Computed values

CdLi2SiSe2Te2 [C2] / SevenNet-0 (machine-learned potential) (remark: without LO-TO splitting) / highest-frequency Γ mode without LO–TO splitting 413 cm⁻¹
lanthanum orthovanadate [P4/nbm], at 3 GPa / PBEsol (remark: without LO-TO splitting) / highest-frequency Γ mode without LO–TO splitting 815 cm⁻¹ [measured: LaVO4 (monazite, P21/c) at ambient pressure: highest zone-centre phonon 881 cm⁻¹ (infrared)]
Sn2Mg2Se3Te [Cm] / PET-OMAD-S (machine-learned potential) (remark: without LO-TO splitting) / highest-frequency Γ mode without LO–TO splitting 240 cm⁻¹
TaHfSi2C4 [P3m1] / SevenNet-0 (machine-learned potential) (remark: without LO-TO splitting) / highest-frequency Γ mode without LO–TO splitting 832 cm⁻¹
AlGa2AsSb2 [P3m1], +0.75% uniaxial strain parallel to [0001] / HSE06 (remark: without LO-TO splitting) / highest-frequency Γ mode without LO–TO splitting 334 cm⁻¹
strontium carbonate [R3m] / r²SCAN (remark: without LO-TO splitting) / highest-frequency Γ mode without LO–TO splitting 1437 cm⁻¹ [measured: SrCO3 (Pnma): highest zone-centre phonon 1546 cm⁻¹ (298 K, Raman spectroscopy)]
Lu2C3N6 [R32] / r²SCAN (remark: without LO-TO splitting) / highest-frequency Γ mode without LO–TO splitting 2093 cm⁻¹ [measured: Lu2C3N6 (R-3c): highest zone-centre phonon 2080 cm⁻¹ (infrared)]
TaK2FrO4 [I-42m] / PBEsol (remark: without LO-TO splitting) / highest-frequency Γ mode without LO–TO splitting 818 cm⁻¹
AuRb3Cl2 [Immm] / r²SCAN (remark: without LO-TO splitting) / highest-frequency Γ mode without LO–TO splitting 125 cm⁻¹
NaKS [P6_3/mmc] / LDA (remark: doubtful: it relaxed to a cell whose proportions differ from the given one's by over 8%; without LO-TO splitting) / highest-frequency Γ mode without LO–TO splitting 257 cm⁻¹
Ga4HgP4Te [R3m], keeping the HgGa4P4Se lattice / PBEsol (remark: without LO-TO splitting) / highest-frequency Γ mode without LO–TO splitting 377 cm⁻¹
ZnCuGe [F-43m], keeping the AuZnGe lattice / AM05 (remark: without LO-TO splitting) / highest-frequency Γ mode without LO–TO splitting 141 cm⁻¹
ordered Sr0.75Ca0.25Br2 [I4/mmm], +3% uniaxial strain parallel to [001] / PBEsol (remark: without LO-TO splitting) / highest-frequency Γ mode without LO–TO splitting 153 cm⁻¹
Zn2PdBaSi [I4mm], +3% shear, axes [110] and [001] / HSE06 (remark: without LO-TO splitting) / highest-frequency Γ mode without LO–TO splitting 268 cm⁻¹
Zn3AuNi2 [P4/mmm], keeping the Ni2AuCu3 lattice / HSE06 (remark: without LO-TO splitting) / highest-frequency Γ mode without LO–TO splitting 252 cm⁻¹
AlInLi2SeS3 [P1], under biaxial strain of -0.8% in the (001) plane / PET-MAD-S 1.6 (machine-learned potential) (remark: without LO-TO splitting) / highest-frequency Γ mode without LO–TO splitting 428 cm⁻¹
NiRhY [Imma] / PET-OMat-S (machine-learned potential) (remark: without LO-TO splitting) / highest-frequency Γ mode without LO–TO splitting 261 cm⁻¹
V3As [Pm-3n], on the lattice of V3P / HSE06 (remark: without LO-TO splitting) / highest-frequency Γ mode without LO–TO splitting 343 cm⁻¹
L12 Pt3Zr [Pm-3m], under biaxial strain of +1.5% in the (001) plane / EAM (force field) (remark: without LO-TO splitting) / highest-frequency Γ mode without LO–TO splitting 181 cm⁻¹
CdTe [P42/mnm] / PBEsol (remark: without LO-TO splitting) / highest-frequency Γ mode without LO–TO splitting 160 cm⁻¹ [measured: CdTe (F-43m): highest zone-centre phonon 141 cm⁻¹ (Raman scattering)]
Al4S4TeSe [Cm], -4.5% equibiaxial strain in (100), other strain components zero / r²SCAN+D3(BJ) (remark: without LO-TO splitting) / highest-frequency Γ mode without LO–TO splitting 545 cm⁻¹
Zr3HfCN3 [P3m1] / SevenNet-l3i5 (machine-learned potential) (remark: without LO-TO splitting) / highest-frequency Γ mode without LO–TO splitting 715 cm⁻¹
Ru3WSi2 [P4/mmm] / PBEsol (remark: without LO-TO splitting) / highest-frequency Γ mode without LO–TO splitting 418 cm⁻¹
ZnBa2H6 [P-3m1], under biaxial strain of +1.2% in the (0001) plane / r²SCAN+D4 (remark: without LO-TO splitting) / highest-frequency Γ mode without LO–TO splitting 1226 cm⁻¹
AgYTe2 [P-3m1] / HSE06 (remark: without LO-TO splitting) / highest-frequency Γ mode without LO–TO splitting 183 cm⁻¹
Sb3Al2N5 [I-4m2], keeping the In3Al2N5 lattice / HSE06 (remark: without LO-TO splitting) / highest-frequency Γ mode without LO–TO splitting 751 cm⁻¹
PtCuCaSi2 [I-4m2] / HSE06 (remark: without LO-TO splitting) / highest-frequency Γ mode without LO–TO splitting 403 cm⁻¹
Hg5S3Te2 [I-4m2] / r²SCAN (remark: without LO-TO splitting) / highest-frequency Γ mode without LO–TO splitting 243 cm⁻¹
TiCo2Pt [P4/mmm], -2.25% biaxial strain in the (001) plane / PBEsol (remark: doubtful: the cells may be in different spin or electronic states, so their differences needn't come from the stated change; without LO-TO splitting) / highest-frequency Γ mode without LO–TO splitting 282 cm⁻¹
Ti2Al [P63/mmc] / PET-OMat-S (machine-learned potential) (remark: without LO-TO splitting) / highest-frequency Γ mode without LO–TO splitting 346 cm⁻¹
PdAg7 [Fm-3m] / r²SCAN (remark: without LO-TO splitting) / highest-frequency Γ mode without LO–TO splitting 176 cm⁻¹
magnesium telluride [P4_2/mnm] / LDA (remark: without LO-TO splitting) / highest-frequency Γ mode without LO–TO splitting 282 cm⁻¹